## ZnPtHf₄ (space group C2/m)
WC results
density of states within about 0.2 eV of the Fermi level: 0.637 states/eV per atom

## α-CsCl (space group Pm-3m), +1.5% biaxial strain in the (001) plane
DFT-PBE results
energy relative to the unstrained cell: 1.801 meV/atom
mean in-plane stress, positive in tension: 0.514 GPa

## ReVSe₄ (space group P-6m2), at 4.5 GPa
DFT (LDA) results
density of states within about 0.2 eV of the Fermi level: 0.831 states/eV per atom
largest spin moment on one atom: 0.000 μB

## 19H-carborundum, +1.5% uniaxial strain along [0001]
MACE-MPA-0 (machine-learned potential) results
volume: 10.7 Å³/atom
measured: unstrained SiC (P3m1): volume = 10.34 Å³/atom (diffraction)

## Sb₂SeTe₂, 2D sheet
PBEsol+SOC results
remark: doubtful
ionization energy: 5.37 eV

## Ni₂PdCoSi₈ (space group Cm), at 6 GPa
DFT-PBEsol results
density of states within about 0.4 eV of the Fermi level: 0.202 states/eV per atom

## As2Sb2SeTe5 (space group Pm)
PET-MAD-S 1.6 (machine-learned potential) results
remark: without LO-TO splitting
top optical phonon: 202 cm-1

## NbTaN₂ (space group P-6)
DFT-PBE results
lowest optical phonon at the zone centre (negative if imaginary): 150.7 cm⁻¹